Calculated properties

r2SCAN+D3(BJ) run on monoclinic sodium yttrium indium oxide Na2YInO4 [P2/m] (remark: without LO-TO splitting) finished: highest-frequency Γ mode without LO–TO splitting = 530 1/cm
hybrid DFT (HSE06) run on monoclinic Sb3AlNAs3 [Cm] (remark: doubtful: it relaxed to a cell whose proportions differ from the given one's by over 8%; without LO-TO splitting) finished: highest-frequency Γ mode without LO–TO splitting = 695 1/cm
DFT (PBEsol) run on tetragonal Ti3Pt3Ge2Si [I-4m2] (remark: without LO-TO splitting) finished: highest-frequency Γ mode without LO–TO splitting = 334 1/cm
hybrid DFT (HSE06) run on cubic magnesium beryllium telluride Mg3BeTe4 [P-43m] (remark: without LO-TO splitting) finished: highest-frequency Γ mode without LO–TO splitting = 404 1/cm
DD-RSH-CAM run on 33R-SiC [R3m], -1.5% biaxial strain in the (0001) plane (remark: doubtful: the result may have an error that comes from the set-up or the analysis) finished: calculated Eg^dir = 5.493 eV; vs observed: unstrained SiC (cubic, F-43m): smallest direct gap 6.0 eV (300 K)
DFT (PBEsol) run on hcp Zr finished: near-Fermi-level density of states (DOS, window half-width ≈ 0.2 eV) = 1.113 states/eV per atom, mean Fermi velocity ⟨vF⟩ = 2.874 10⁵ m/s, unscreened plasma energy averaged over polarisation directions = 4.149 eV, intraband plasma frequency ωp (E ∥ ab) = 3.968 eV, unscreened plasma frequency along c = 4.490 eV, bulk resistivity × MFP, directional mean = 12.54 10⁻¹⁶ Ω m²
DFT (r2SCAN) run on monoclinic Pb9Te2Se [C2/m] (remark: without LO-TO splitting) finished: highest-frequency Γ mode without LO–TO splitting = 122 1/cm
BEEF-vdW run on trigonal TiV2CN2 [P3m1], lattice parameters set to TiW2CN2 values finished: net magnetization = 0.2 μB per atom
AK13 run on tetragonal sodium indium gallium sulfide Na2InGaS4 [I-4], lattice parameters set to Na2InGaSe4 values finished: calculated Eg = 3.4 eV
HSE06+D3 run on orthorhombic Sb2Se3 [Pnma], (100)-plane biaxial strain: -3% (remark: without LO-TO splitting) finished: highest-frequency Γ mode without LO–TO splitting = 243 1/cm; vs observed: unstrained Sb2Se3 (orthorhombic Pbnm, Pnma): highest zone-centre phonon 213.3 cm⁻¹ (single crystal, Raman spectroscopy)
DFT (PBEsol) run on orthorhombic LaGaAl intermetallic [Amm2] finished: bulk elastic modulus = 70 GPa
WC run on tetragonal sodium copper sulfide NaCuS [P4/nmm] finished: calculated Eg^dir = 0.278 eV
WC run on rhombohedral magnesium zinc oxide MgZnO2 [R3m], (0001)-plane biaxial strain: +2% (remark: doubtful) finished: mh* (harmonic average over directions) = 0.671 m0
DFT (PBEsol) run on LiInSn2O6 [R3] (remark: without LO-TO splitting) finished: highest-frequency Γ mode without LO–TO splitting = 670 1/cm
hybrid DFT (HSE06) run on orthorhombic WGa intermetallic [Cmcm] finished: cell volume per atom = 15 Å³/atom
DFT (r2SCAN) run on tetragonal SrRhGa intermetallic [P4/nmm], under biaxial strain of +1.5% in the (001) plane, other dimensions fixed finished: lowest zone-center optical phonon frequency (negative if imaginary) = 90.75 1/cm